Crystal & Space group & Method & Cell volume per atom [A^3/atom] & measured \\
\hline
orthorhombic OsB$_2$ & Pmmn & SevenNet-0 (machine-learned potential) & 9.4 & volume 9.14 Å³/atom (diffraction) \\